crystal  space group  case  functional  remark  result  lab value
YScInN3  Cm  -  AM05  -  theoretical largest gap near E_F 0.953 eV; theoretical energy gap between occupied and unoccupied states 0.953 eV  -
MoS3SeW  P3m1  Re_Mo defect, 1 out of 4  r2SCAN+rVV10  -  theoretical largest gap near E_F 0.436 eV; theoretical energy gap between occupied and unoccupied states 0.000 eV  -
MgO4Zn3  R-3m  -  r2SCAN meta-GGA  -  theoretical largest gap near E_F 2.053 eV; theoretical energy gap between occupied and unoccupied states 2.053 eV  Mg0.25Zn0.75O (alloy, wurtzite, P63mc): band gap 3.8 eV (film, 300 K, optical absorption)
Mg3CdZn2O6  P3m1  neutral Mg vacancy (site 1 of 3), 36-atom cell  DFT (PBE)  -  theoretical largest gap near E_F 0.809 eV; theoretical energy gap between occupied and unoccupied states 0.000 eV  -
HfO4Sn  Cmmm  Y_Hf defect, biaxial ε_∥ = -0.8% on (010) ≡ {110}_tet, doping level 1/4  DFT (PBE)  -  theoretical largest gap near E_F 2.792 eV; theoretical energy gap between occupied and unoccupied states 0.000 eV  -
rock-salt CsCl  Fm-3m  S substituting for Cl, 1 in 16  revPBE+D3(BJ)  -  theoretical largest gap near E_F 3.930 eV; theoretical energy gap between occupied and unoccupied states 0.000 eV  undoped CsCl (Pm-3m): band gap 8.3 eV
SnO2 (stannic oxide)  P4_2/nmc  -  PBE0@PBE  -  theoretical largest gap near E_F 2.845 eV; theoretical energy gap between occupied and unoccupied states 2.845 eV  SnO2 (phase not stated): band gap 3.5 eV (approximate value, undoped n-type)
GeSi4C5  Cm  neutral Ge-on-C antisite (site 5 of 5), 30-atom cell  r2SCAN meta-GGA  -  theoretical largest gap near E_F 1.192 eV; theoretical energy gap between occupied and unoccupied states 1.192 eV  -
MgO2Zn  P2  Ga_Zn defect (site 3 of 4), 12.5% Ga doping  mBJ  -  theoretical largest gap near E_F 3.286 eV; theoretical energy gap between occupied and unoccupied states 0.000 eV  Mg0.5Zn0.5O (alloy): band gap 4.5 eV (film, metastable solid solution)
Cs2TeI6 (cesium hexaiodotellurate)  Fm-3m  Se_Te defect, 1 out of 4  DFT (PBEsol)  -  theoretical largest gap near E_F 0.986 eV; theoretical energy gap between occupied and unoccupied states 0.986 eV  undoped Cs2TeI6 (Fm-3m): optical gap 1.52 eV (optical)
4H-SiC  P63mc  Al substituting for Si (site 1 of 2), 1 in 16  r2SCAN+D3(BJ)-ATM  -  theoretical largest gap near E_F 2.432 eV; theoretical energy gap between occupied and unoccupied states 0.000 eV  SiC (4H, P63mc): band gap 3.28 eV (p-type)
As2Se3 (arsenic selenide)  C2/m  -  DFT-LDA  -  theoretical largest gap near E_F 0.580 eV; theoretical energy gap between occupied and unoccupied states 0.580 eV  As2Se3 (amorphous): optical gap 1.76 eV (300 K, liquid quenched)
open-framework silicon (Si24)  -  B_Si defect (site 3 of 3), 1 out of 36  DFT (PBEsol)  doubtful  theoretical largest gap near E_F 0.292 eV  undoped Si (Cmcm): band gap 1.29 eV (powder, optical absorption edge)
GeMg2N4Si  P2_1  Al_Si defect, 1 out of 4  DFT (PBEsol)  doubtful: the moment doesn't fit the electron count, so bands are partly filled on this k-mesh  theoretical largest gap near E_F 3.240 eV; theoretical energy gap between occupied and unoccupied states 0.000 eV  -
Sb2SeSTe  P2/m  Hg substituting for Sb (next to 2 S, 1 Se and 3 Te), 12.5% Hg  DFT-LDA  -  theoretical largest gap near E_F 0.500 eV; theoretical energy gap between occupied and unoccupied states 0.000 eV  -
Ge3O8Si  C2  V_O (q = 0) defect (site 3 of 4), 24-site supercell  r2SCAN meta-GGA  -  theoretical largest gap near E_F 4.519 eV; theoretical energy gap between occupied and unoccupied states 4.519 eV  -
Al3GaIn2N6  Cm  -  HSE06@PBE  -  theoretical largest gap near E_F 2.773 eV; theoretical energy gap between occupied and unoccupied states 2.773 eV  -
GeN8Si5  F-43m  V_N (q = 0) defect (next to 4 Si), 28-site supercell  HSE06 hybrid DFT  doubtful  theoretical largest gap near E_F 1.710 eV; total spin magnetic moment of the cell 0.025 Bohr magnetons; largest local magnetic moment (spin contribution) 0.001 Bohr magnetons  -
Tl3AsSe3 (thallium arsenic selenide)  R3m  S_Se defect, 1 out of 12  HSE06@PBE  -  theoretical largest gap near E_F 1.314 eV; theoretical energy gap between occupied and unoccupied states 1.314 eV  undoped Tl3AsSe3 (R3m): band gap 1.3 eV
Mg6CdZnO8  P4/mmm  neutral O vacancy (next to 2 Cd and 4 Mg), 32-atom cell  HSE06@PBE  -  theoretical largest gap near E_F 3.018 eV; theoretical energy gap between occupied and unoccupied states 3.018 eV  -
cotunnite-type calcium hydride  -  V_H (q = 0) defect (11-fold site), 24-site supercell  PBE0  doubtful  theoretical largest gap near E_F 2.168 eV; theoretical energy gap between occupied and unoccupied states 1.998 eV; total spin magnetic moment of the cell 1 Bohr magnetons; largest local magnetic moment (spin contribution) 0.042 Bohr magnetons  -
Cd2SeTe  P3m1  -  HSE06@PBE  -  theoretical largest gap near E_F 1.017 eV; theoretical energy gap between occupied and unoccupied states 1.017 eV  -
CdSbS2Br  C2/m  Se substituting for Br, 16.7% Se  r2SCAN meta-GGA  -  theoretical largest gap near E_F 1.875 eV; theoretical energy gap between occupied and unoccupied states 0.000 eV  -
Li8S3O  Pm-3m  As substituting for O, 1 in 4  HSE06+D3(BJ)  -  theoretical largest gap near E_F 2.820 eV; theoretical energy gap between occupied and unoccupied states 0.000 eV; total spin magnetic moment of the cell 1 Bohr magnetons; largest local magnetic moment (spin contribution) 0.334 Bohr magnetons  -